| compound | symmetry | system | theory | volume per atom [A^3/atom] | measured |
|---|---|---|---|---|---|
| Au2Pb | Fd-3m | -1% biaxial strain in the (001) plane | PET-OMat-S (machine-learned potential) | 22.2 | unstrained Au2Pb (Fd-3m): volume 20.75 Å³/atom (diffraction) |